We ran r²SCAN on Ca1 O6 Pb1 Ti1 Zr1 (space group I-4) and found that its V/N is 12.7 Å3/atom.
When Cd2 Se1 Te1 (space group P3m1) is calculated with bond-order (force field), the V/N is 30.7 Å3/atom.
We ran r²SCAN on Al1 In1 Sn2 Sr2 (space group P6_3mc) and found that its V/N is 30.2 Å3/atom.
When Al1 Ga1 H2 Si2 Sr2 (space group Pm) is calculated with r²SCAN, the V/N is 18.9 Å3/atom.
We ran Stillinger-Weber (force field) on ZnCd3Se4 (space group P-43m) and found that its V/N is 26.4 Å3/atom.
We ran PBEsol on Ga1 Ru3 (space group P6_3/mmc) and found that its V/N is 13.5 Å3/atom.
We ran PBE on GaAl2Sb3 (space group P3m1) and found that its V/N is 30.2 Å3/atom.
We ran PET-OMat-S+D3(BJ) (machine-learned potential) on In4 S2 Se1 Te1 (space group P3m1) and found that its V/N is 29.0 Å3/atom.
We ran PBE on Ca12N4AsP3 (space group Pm) and found that its V/N is 21.3 Å3/atom.
We ran r²SCAN on Lu2AlGaB8 (space group Amm2) and found that its V/N is 9.9 Å3/atom.
When TiZrO4 (space group I-4m2) is calculated with vdW-DF-cx, the V/N is 12.9 Å3/atom.
We ran SevenNet-l3i5 (machine-learned potential) on YVO4 (space group I41/amd) and found that its V/N is 13.9 Å3/atom. As measured, it has a volume of 13.28 Å³/atom (diffraction).